{"formula": "ThCr2Si2-type YIr2Si2", "experimental value": "YIr2Si2 (P4/nmm): band gap = 0 eV (a metal, no gap)", "xc": "r2SCAN", "theoretical energy band gap [eV]": 0.00}
{"formula": "Dy6 O10", "sg": "C2/m, no. 12", "xc": "HSE06", "remark": "4f levels left out", "theoretical energy band gap [eV]": 5.50}
{"formula": "Fe1 K4 Ni3 O8", "sg": "P2, no. 3", "xc": "r2SCAN+U", "theoretical energy band gap [eV]": 0.58}
{"formula": "Cl4 Li1 Tl1", "sg": "P-42c, no. 112", "xc": "HSE06", "theoretical energy band gap [eV]": 3.81}
{"formula": "C2 Pt1 U2", "sg": "I4/mmm, no. 139", "experimental value": "band gap = 0 eV (tetragonal, a metal, no gap)", "xc": "PBEsol", "theoretical energy band gap [eV]": 0.00}
{"formula": "Fe2 S4 Y1", "sg": "P-1, no. 2", "xc": "r2SCAN", "theoretical energy band gap [eV]": 0.71}
{"formula": "C1 Cd2 O6 Se1", "sg": "P21/m, no. 11", "xc": "HSE06", "theoretical energy band gap [eV]": 4.69}
{"formula": "Cl1 Lu1 O4 W1", "sg": "P-1, no. 2", "xc": "r2SCAN", "theoretical energy band gap [eV]": 3.89}
{"formula": "Ag1 S2 Y1", "sg": "I41md, no. 109", "xc": "r2SCANh", "theoretical energy band gap [eV]": 1.92}
{"formula": "Hf1 S2", "sg": "P63/mmc, no. 194", "experimental value": "Hf1 S2 (P-3m1): band gap = 1.9 eV", "xc": "HSE06", "theoretical energy band gap [eV]": 1.03}
{"formula": "CsMnH3", "sg": "R-3m", "xc": "r2SCAN+rVV10", "theoretical energy band gap [eV]": 0.00}
{"formula": "Cl5 O1 P1 S1", "sg": "P-1, no. 2", "xc": "r2SCAN+D4", "theoretical energy band gap [eV]": 2.24}
{"formula": "F4 Fe1", "sg": "P21/c, no. 14", "xc": "r2SCANh", "theoretical energy band gap [eV]": 2.75}
{"formula": "TlRhSnBr6", "sg": "P1", "xc": "HSE06", "theoretical energy band gap [eV]": 2.36}
{"formula": "H2 K3 P1 Zn1", "sg": "R3m, no. 160", "case": "start: HSE06", "xc": "GW (G0W0@HSE06)", "theoretical energy band gap [eV]": 2.81}
{"formula": "I2 Rb1 Tl1", "sg": "I41/amd, no. 141", "xc": "HSE06", "theoretical energy band gap [eV]": 3.73}
{"formula": "Ca4MnS5", "sg": "P4/nmm", "xc": "r2SCAN", "theoretical energy band gap [eV]": 0.66}
{"formula": "F2 Hg3 S2", "sg": "I213, no. 199", "xc": "HSE06 with spin-orbit coupling", "theoretical energy band gap [eV]": 3.22}
{"formula": "As2 Ba1 Ga2", "sg": "P21/c, no. 14", "xc": "HSE06", "theoretical energy band gap [eV]": 1.73}
{"formula": "(Se3S3)(Cl2)3", "sg": "P1", "xc": "r2SCAN+D4", "theoretical energy band gap [eV]": 1.71}
{"formula": "Ca1 Ge2 H4 Sr5", "sg": "Amm2, no. 38", "xc": "r2SCANh", "theoretical energy band gap [eV]": 1.03}
{"formula": "F4 Ni1 Pd1", "sg": "P21/c, no. 14", "xc": "r2SCAN", "theoretical energy band gap [eV]": 1.64}
{"formula": "Bi1 Cs5 O5", "sg": "Cm, no. 8", "xc": "r2SCAN", "theoretical energy band gap [eV]": 1.57}
{"formula": "Ag1 Mg1 Sc1", "sg": "P4/nmm, no. 129", "xc": "r2SCAN", "theoretical energy band gap [eV]": 0.00}
{"formula": "Na2PdP2", "sg": "P21/c", "xc": "HSE06", "theoretical energy band gap [eV]": 0.36}
{"formula": "Ag2 Pd1 Se4 Ta1", "sg": "I-42m, no. 121", "xc": "PBE", "theoretical energy band gap [eV]": 0.00}
{"formula": "As4OS3·H2O", "sg": "P1, no. 1", "xc": "DD-RSH-CAM with spin-orbit coupling", "theoretical energy band gap [eV]": 2.80}
{"formula": "Cs1 F6 In2 Rb1", "sg": "R3, no. 146", "xc": "r2SCAN", "theoretical energy band gap [eV]": 3.42}
{"formula": "ZrNiPb half-Heusler", "xc": "HSE06", "theoretical energy band gap [eV]": 0.41}
{"formula": "Ir1 O4 Sr2", "sg": "I4/mmm, no. 139", "experimental value": "Ir1 O4 Sr2 (I41/acd): band gap = 0.62 eV (approximate value)", "xc": "r2SCAN", "theoretical energy band gap [eV]": 0.00}
{"formula": "Cr3MnZnB5", "sg": "Cmcm", "xc": "r2SCAN", "theoretical energy band gap [eV]": 0.00}
{"formula": "Ba1 Mg1 P2 Zn1", "sg": "P-3m1, no. 164", "xc": "r2SCAN", "theoretical energy band gap [eV]": 1.11}